Computed values

At the r2SCAN+U level, ilmenite CoMnO3 shows a shear modulus of elasticity of 86 GPa and a Young modulus of 226 GPa.

At the DFT (r2SCAN) level, C3Si in P6_3mc shows a bulk modulus B_0 of 161 GPa.

At the strained cells' stresses (r2SCAN+rVV10) level, lead(II) telluride (PbTe) in P6_3/mmc (temperature: 300, bands: hse06, carriers: holes, doping: 19) shows a longitudinal elastic modulus (AMSET input) of 76 GPa.

According to DFT (r2SCAN), rutile germanium oxide (temperature: 300) has a r2SCAN-BTE phonon thermal conductivity at 300 K, maximised over all directions of 62.23 W m⁻¹ K⁻¹, an isotope-pure κ_ph at T = 300 K, averaged over directions (BTE, r2SCAN) of 49.33 W m⁻¹ K⁻¹, a 4-phonon to total scattering rate ratio for heat-carrying modes (phonon BTE, r2SCAN, 300 K) of 2.5 %, a phonon mean-free-path at a normalised accumulated thermal conductivity of 0.5 at 300 K (Peierls–Boltzmann equation, r²SCAN) of 62.1 nm, a r2SCAN-BTE κ_l ∥ a at 300 K of 39.01 W m⁻¹ K⁻¹ and a phonon thermal conductivity along b at 300 K from r²SCAN Boltzmann transport calculations of 39.01 W m⁻¹ K⁻¹. Measurements on GeO2 (P42/mnm) find a thermal conductivity of 52.9 W/(m K) (film, 1100 nm, along c, 300 K, time-domain thermoreflectance).